Computed values

We ran HSE06@PBE on S5 Se1 Sn3 [#156] (external pressure of 1 GPa) and found that its theoretical minimum direct band gap is 1.945 eV.

We ran DFT-HSE06 on O3 Pb1 Ti1 [#99] and found that its theoretical minimum direct band gap is 3.180 eV.

When Al1 N2 Y1 [#6] is calculated with HSEsol, the theoretical minimum direct band gap is 2.017 eV.

We ran PBE0@PBE on ordered Ge₂.₅Si₀.₅N₄ [#82] and found that its theoretical minimum direct band gap is 4.363 eV.

We ran GW (G0W0@PBE) on ordered Ga₀.₇₅Al₀.₂₅N [#156] (+3% isotropic strain within the (0001) plane) and found that its theoretical minimum direct band gap is 3.138 eV. As measured, Ga0.75Al0.25N (alloy, P63mc) has a band gap of 3.95 eV (film, 106 nm, 300 K, spectroscopic ellipsometry).

We ran DFT-PBE on PbMgS2 [R3m] (on the lattice of PbCdS2) and found that its theoretical minimum direct band gap is 1.422 eV.

When Hf1 O4 Sn1 [#65] (+2% [010] uniaxial strain) is calculated with GW (G0W0@PBE), the theoretical minimum direct band gap is 3.887 eV.

When Hg1 Te1 [#154] (+2% isotropic strain within the (0001) plane) is calculated with GW (G0W0@PBEsol), the theoretical minimum direct band gap is 1.347 eV. In experiments on unstrained Hg1 Te1 (zincblende, F-43m), the band gap is 0.0 eV (298 K, zero-gap, direct).

We ran DFT-PBE on ordered WSe₁.₅Te₀.₅ [#164] (strained +1.8% in shear between [1-100] and [11-20]) and found that its theoretical minimum direct band gap is 1.248 eV.

When a freestanding sheet of Ag1 Cl1 O4 Pb4 (biaxial strain ε_∥ = +1%) is calculated with DFT-HSE06, the theoretical minimum direct band gap is 3.898 eV.

We ran DFT-PBEsol on InGaPAs [Pm] and found that its theoretical minimum direct band gap is 0.340 eV.

We ran PW91 on Cr1 Fe1 O3 [#155] (+2.25% isotropic strain within the (11-20) plane) and found that its theoretical minimum direct band gap is 0.526 eV. As measured, unstrained Cr1 Fe1 O3 (alloy, R-3c) has a band gap of 1.67 eV (diffuse reflectance at room temperature).

We ran HSE06@PBE on Ge2 S5 Sb2 [#8] (+1% isotropic strain within the (001) plane) and found that its theoretical minimum direct band gap is 0.638 eV.

We ran GW (G0W0@PBEsol) on LiCaAlF6 [P312] and found that its theoretical minimum direct band gap is 12.12 eV. When LiCaAlF6 (P-31c) is measured, the optical gap is 11.07 eV (VUV absorption edge at 112 nm).

We ran HSE06@PBE on Ga1 In2 P3 [#9] and found that its theoretical minimum direct band gap is 1.481 eV.

We ran DFT (LDA) on B3 N1 P2 [#44] (+2% isotropic strain within the (100) plane) and found that its theoretical minimum direct band gap is 0.840 eV.